Calculated properties

Task: estimate the r2SCAN+D3(BJ) result for Cl replacing S (ClS) (next to 1 Mo and 2 Ti) in orthorhombic TiMo2TaS8 (space group No. 25) (1 in 32).
Answer: lattice parameter along the a axis 3.238 Å, b-axis lattice constant 12.17 Å, lattice parameter c 5.660 Å, mean dopant–neighbour distance over the 3 closest atoms 2.501 Å and atomic volume change ΔΩ/Ω0 0.131 %

Task: estimate the rVV10 result for In replacing Ge (InGe) (site 2 of 2) in trigonal ScGe2SbTe5 (space group No. 156) (1 in 8).
Answer: lattice parameter along the a axis 4.292 Å, lattice parameter c 17.36 Å, mean dopant–neighbour distance over the 6 closest atoms 3.140 Å and atomic volume change ΔΩ/Ω0 0.773 %

Task: estimate the DFT (PBEsol) result for tetragonal GeSiO4 (space group No. 113).
Answer: lattice parameter along the a axis 4.309 Å, lattice parameter c 5.576 Å, calculated density 5.285 g/cc, ⟨dNN⟩ 1.794 Å and minimum distance between any two atoms 1.777 Å

Task: estimate the DFT (PBE) result for rhombohedral GdInN2 (space group No. 166).
Answer: lattice parameter along the a axis 3.483 Å, lattice parameter c 16.26 Å, calculated density 8.751 g/cc, ⟨dNN⟩ 2.420 Å and minimum distance between any two atoms 2.415 Å

Task: estimate the DFT (PBEsol) result for N replacing S (NS) (site 1 of 2) in 4H-ZnS (1 in 16).
Answer: lattice parameter along the a axis 3.735 Å, lattice parameter c 12.29 Å, mean dopant–neighbour distance over the 4 closest atoms 1.957 Å and atomic volume change ΔΩ/Ω0 -3.035 %

Q: What does DFT (PBE) give for Fe replacing Mn (FeMn) in trigonal MnTe (space group No. 164) (under -3% of biaxial strain in the (0001) plane, 1 in 18)?
A: The lattice parameter along the a axis is 3.964 Å, the lattice parameter c is 6.593 Å, the mean dopant–neighbour distance over the 6 closest atoms is 2.791 Å and the atomic volume change ΔΩ/Ω0 is -0.567 %.

Q: What does DFT (PBE) give for Bi replacing Ge (BiGe) in trigonal MgGeN2 (space group No. 156) (under -0.5% of biaxial strain in the (0001) plane (on the ordered crystal's own axes), 1 in 9)?
A: The lattice parameter along the a axis is 3.228 Å, the lattice parameter c is 5.486 Å, the mean separation between the doped site and its nearest neighbour (NN) is 2.083 Å and the atomic volume change ΔΩ/Ω0 is 1.191 %.

Task: estimate the DFT (PBE) result for Cd replacing Zn (CdZn) in rhombohedral InGaZnO4 (space group No. 160) (1 in 7).
Answer: lattice parameter along the a axis 3.366 Å, lattice parameter c 26.28 Å, mean dopant–neighbour distance over the 4 closest atoms 2.196 Å and atomic volume change ΔΩ/Ω0 1.273 %

Task: estimate the DFT (PBE) result for KLiTaNbO6 (space group R3).
Answer: lattice parameter along the a axis 5.638 Å, lattice parameter c 14.17 Å, calculated density 5.311 g/cc, ⟨dNN⟩ 1.999 Å and average nearest-neighbor distance around K (CN = 3) 2.749 Å

Q: What does DFT (PBE) give for orthorhombic WHfO4 (space group No. 31)?
A: The lattice parameter along the a axis is 3.035 Å, the b-axis lattice constant is 9.820 Å, the lattice parameter c is 4.910 Å, the calculated density is 9.675 g/cc, the ⟨dNN⟩ is 2.021 Å and the minimum distance between any two atoms is 1.961 Å.

Task: estimate the DFT (PBEsol) result for orthorhombic FeTeS (space group No. 31).
Answer: lattice parameter along the a axis 3.614 Å, b-axis lattice constant 4.773 Å, lattice parameter c 5.776 Å, calculated density 7.184 g/cc, ⟨dNN⟩ 2.332 Å and minimum distance between any two atoms 2.271 Å

Q: What does DFT (PBEsol) give for Sn substituting for In in InGa2As3 (space group I-4m2) (1 in 5)?
A: The lattice parameter along the a axis is 4.112 Å, the lattice parameter c is 17.56 Å, the mean dopant–neighbour distance over the 4 closest atoms is 2.633 Å and the atomic volume change ΔΩ/Ω0 is 1.039 %.

Task: estimate the r2SCAN+D3(BJ) result for Mo4S6TeSe (space group Cm).
Answer: lattice parameter along the a axis 25.97 Å, b-axis lattice constant 3.227 Å and lattice parameter c 5.582 Å

Measurements on AlP (cubic, F-43m) find a density of 2.4 g/cm³ (300 K).
Task: estimate the DFT (PBE) result for wurtzite AlP (space group P63mc).
Answer: lattice parameter along the a axis 3.888 Å, lattice parameter c 6.382 Å, calculated density 2.304 g/cc, ⟨dNN⟩ 2.382 Å and average nearest-neighbor distance around P (CN = 4) 2.385 Å

In experiments on CsCaBr3 (Pm-3m), a = 5.69 Å. In experiments on CsCaBr3 (Pm-3m), the density is 3.72 g/cm³ (Eu2+-doped).
Q: What does DFT (PBE) give for cubic perovskite CsCaBr3 (space group Pm-3m)?
A: The lattice parameter along the a axis is 5.770 Å, the calculated density is 3.567 g/cc, the ⟨dNN⟩ is 3.124 Å and the average nearest-neighbor distance around Br (CN = 2) is 2.885 Å.

Task: estimate the DFT (PBEsol) result for Cd substituting for Ga (site 2 of 3) in In2Ga3AlN6 (space group P3m1) (16.7% Cd).
Answer: lattice parameter along the a axis 3.291 Å, lattice parameter c 16.48 Å, mean dopant–neighbour distance over the 4 closest atoms 2.191 Å and atomic volume change ΔΩ/Ω0 2.748 %

When Lu (P63/mmc) is measured, a = 3.505, c = 5.549 Å (α, hP2, 298 K) and the density is 9.84 g/cm³ (hexagonal, 298 K).
Q: What does DFT (r2SCAN) give for hcp Lu?
A: The lattice parameter along the a axis is 3.512 Å, the lattice parameter c is 5.463 Å, the calculated density is 9.959 g/cc, the ⟨dNN⟩ is 3.402 Å and the minimum distance between any two atoms is 3.402 Å.

In the lab, IrO2 (P42/mnm) shows a = 4.498 Å (powder, X-ray diffraction).
Task: estimate the DFT (PBEsol) result for tetragonal IrO2 (space group No. 136).
Answer: lattice parameter along the a axis 4.479 Å and lattice parameter c 3.156 Å

Task: estimate the DFT (PBEsol) result for In substituting for Sb in Th2SbN2 (space group I4/mmm) (under -2% of biaxial strain in the (001) plane, 1 in 5).
Answer: lattice parameter along the a axis 3.930 Å, lattice parameter c 13.75 Å, mean dopant–neighbour distance over the 20 closest atoms 3.774 Å and atomic volume change ΔΩ/Ω0 -0.898 %

Task: estimate the DFT (r2SCAN) result for In substituting for Bi (site 1 of 2) in PtBiSb (space group R3) (25% In).
Answer: lattice parameter along the a axis 9.331 Å, lattice parameter c 11.53 Å, mean dopant–neighbour distance over the 4 closest atoms 2.815 Å and atomic volume change ΔΩ/Ω0 -0.929 %

Q: What does DFT (PBE) give for rhombohedral Ni4FeRu3 (space group No. 166)?
A: The lattice parameter along the a axis is 5.174 Å and the lattice parameter c is 12.68 Å.

Q: What does DFT (PBEsol) give for rhombohedral SbBN2 (space group No. 160)?
A: The lattice parameter along the a axis is 2.889 Å, the lattice parameter c is 17.57 Å, the calculated density is 6.299 g/cc, the ⟨dNN⟩ is 1.729 Å and the minimum distance between any two atoms is 1.532 Å.

Task: estimate the DFT (r2SCAN) result for monoclinic Si5C4Ge (space group No. 8).
Answer: lattice parameter along the a axis 5.573 Å, b-axis lattice constant 16.44 Å and lattice parameter c 3.159 Å

Task: estimate the DFT (PBE) result for Ga2AlP3 (space group P3m1).
Answer: lattice parameter along the a axis 3.895 Å and lattice parameter c 9.527 Å